| crystal | space group | system | method | remark | result | measured |
|---|---|---|---|---|---|---|
| Na5GaGe2 | P21/m | - | HSE06 | - | calculated largest gap near E<sub>F</sub> 0.350 eV; calculated energy gap between occupied and unoccupied states 0.350 eV | - |
| PbZrO3 | P21/c | P substituting for O (next to 3 Zr), 1 in 24 | HSE06 | - | calculated largest gap near E<sub>F</sub> 1.360 eV; calculated energy gap between occupied and unoccupied states 1.325 eV; net spin magnetisation per cell 1 μ_B; maximum site-projected spin moment 0.409 μ_B | - |
| TiMn<sub>2</sub>O<sub>6</sub> | P-31m, no. 162 | neutral Mn-site vacancy (VMn), 27 atoms per supercell | r²SCAN+rVV10 | not the ground state | calculated largest gap near E<sub>F</sub> 0.732 eV; calculated energy gap between occupied and unoccupied states 0.000 eV | - |
| GaBPSb | P3m1, no. 156 | substitutional Si impurity at the P site (SiP), 1 out of 9 | HSE06 | - | calculated largest gap near E<sub>F</sub> 0.987 eV; calculated energy gap between occupied and unoccupied states 0.000 eV | - |
| Mg<sub>2</sub>Cd<sub>2</sub>STe<sub>3</sub> | C2, no. 5 | substitutional As impurity at the Te site (AsTe) (site 2 of 2), 1 out of 12 | HSE06 | - | calculated largest gap near E<sub>F</sub> 1.123 eV; calculated energy gap between occupied and unoccupied states 0.804 eV; net spin magnetisation per cell 1 μ_B; maximum site-projected spin moment 0.453 μ_B | - |
| In<sub>5</sub>Ga<sub>3</sub>P<sub>6</sub>Sb<sub>2</sub> | Fmm2, no. 42 | - | HSE06 | - | calculated largest gap near E<sub>F</sub> 1.109 eV; calculated energy gap between occupied and unoccupied states 1.109 eV | - |
| Cs<sub>3</sub>MnCl<sub>5</sub> | I4/mcm, no. 140 | - | PBEsol | - | calculated largest gap near E<sub>F</sub> 2.731 eV; calculated energy gap between occupied and unoccupied states 2.731 eV | - |
| CaYAuSeTe<sub>2</sub> | Cmcm, no. 63 | substitutional Mg impurity at the Au site (MgAu), 1 out of 6 | HSE06 | - | calculated largest gap near E<sub>F</sub> 1.419 eV; calculated energy gap between occupied and unoccupied states 0.000 eV | - |
| BaTi<sub>2</sub>HfO<sub>6</sub> | Pmn2<sub>1</sub>, no. 31 | substitutional Y impurity at the Ba site (YBa), 1 out of 4 | HSE06 | - | calculated largest gap near E<sub>F</sub> 1.510 eV; calculated energy gap between occupied and unoccupied states 0.211 eV; net spin magnetisation per cell 9 μ_B; maximum site-projected spin moment 0.846 μ_B | - |
| Hf<sub>2</sub>CN<sub>4</sub> | P-3m1, no. 164 | - | DD-PBE0 | - | calculated largest gap near E<sub>F</sub> 3.647 eV; calculated energy gap between occupied and unoccupied states 3.647 eV | - |
| Cu<sub>2</sub>GaAlO<sub>4</sub> | Pmma, no. 51 | - | r²SCAN | - | calculated largest gap near E<sub>F</sub> 1.776 eV; calculated energy gap between occupied and unoccupied states 1.776 eV | CuAl0.5Ga0.5O2 (alloy, R-3m): band gap = 2.84 eV (optical absorption) |
| Mg<sub>2</sub>SnGeN<sub>4</sub> | Pc, no. 7 | substitutional Cu impurity at the Mg site (CuMg) (site 1 of 2), 12.5% Cu substitution | HSEsol | doubtful | calculated largest gap near E<sub>F</sub> 1.858 eV | - |
| Mg<sub>3</sub>CdZn<sub>2</sub>S<sub>6</sub> | Cm, no. 8 | substitutional Bi impurity at the Mg site (BiMg) (site 1 of 3), 1 out of 9 | LDA | - | calculated largest gap near E<sub>F</sub> 1.372 eV; calculated energy gap between occupied and unoccupied states 0.111 eV | - |
| CdAl<sub>2</sub>S<sub>3</sub>Se | P1, no. 1 | - | HSE06 | - | calculated largest gap near E<sub>F</sub> 3.584 eV; calculated energy gap between occupied and unoccupied states 3.584 eV | - |
| Ca3Ga3Si2TaO14 | P321 | F substituting for O (next to 1 Ga and 1 Ta), 1 in 28 | HSE06 | - | calculated largest gap near E<sub>F</sub> 5.364 eV; calculated energy gap between occupied and unoccupied states 0.000 eV | - |
| NaBaGaF<sub>6</sub> | P312, no. 149 | neutral H interstitial defect (H<sub>i</sub>), 27 atoms per supercell | RS-DDH | - | calculated largest gap near E<sub>F</sub> 8.760 eV; calculated energy gap between occupied and unoccupied states 8.760 eV; net spin magnetisation per cell 1 μ_B; maximum site-projected spin moment 0.856 μ_B | - |